Simulation summary

## Nb8Pt (space group Fmmm)
HISS results
calculated Eg: 0.00 eV

## Ti4O5 (space group I4/m), -2% biaxial strain in the (100) plane
HSE06 results
calculated Eg: 0.00 eV

## CdScBi (space group P4/nmm)
WC results
calculated Eg: 0.00 eV

## ilmenite-type CuVO3 (space group R-3)
PBEsol results
calculated Eg: 0.65 eV

## Ti4Se3S (space group C2), on the lattice of Zr4Se3S
revTPSS results
calculated Eg: 0.00 eV

## HfGe3O8 (space group Cc)
PBEsol0 results
calculated Eg: 5.12 eV

## IrRu3 (space group C2/m)
r2SCAN results
calculated Eg: 0.00 eV

## Ag2Zn3Al3 (space group R32)
HSEsol results
calculated Eg: 0.00 eV

## alpha-rhombohedral boron, +2.4% biaxial strain in the (11-20) plane
r2SCAN results
calculated Eg: 1.42 eV
lab value: unstrained B (β-rhombohedral, R-3m): band gap 1.5 eV (approximate)

## hexagonal WSi2 (space group P6222), +1% uniaxial strain along [0001]
PBEsol results
remark: doubtful: the gap is so narrow that the bands may be crossed or inverted
calculated Eg: 0.04 eV
lab value: WSi2 (hexagonal, P6222): band gap 0.4 eV (film, from temperature dependence of resistivity, resistivity versus temperature)

## tellurium trioxide (space group R-3c), +4.5% shear strain between [1-100] and [11-20]
HSE06 results
calculated Eg: 2.94 eV
lab value: unstrained TeO3 (VF3-type rhombohedral (phase I, beta-TeO3), R-3c): band gap 3.25 eV (powder)

## MgSnS2 (space group P4/nmm)
SOGGA results
calculated Eg: 0.72 eV

## AlB2N2Sb (space group P3m1), on the lattice of AlB2N2As
LDA results
calculated Eg: 0.00 eV

## W2NbGe2 (space group P4/mbm)
PBEsol results
calculated Eg: 0.00 eV

## CaMg (space group Pm-3m)
HSE06 results
calculated Eg: 0.00 eV

## In3Al2PSb4 (space group C2), +1.5% biaxial strain in the (001) plane
SCAN results
calculated Eg: 0.46 eV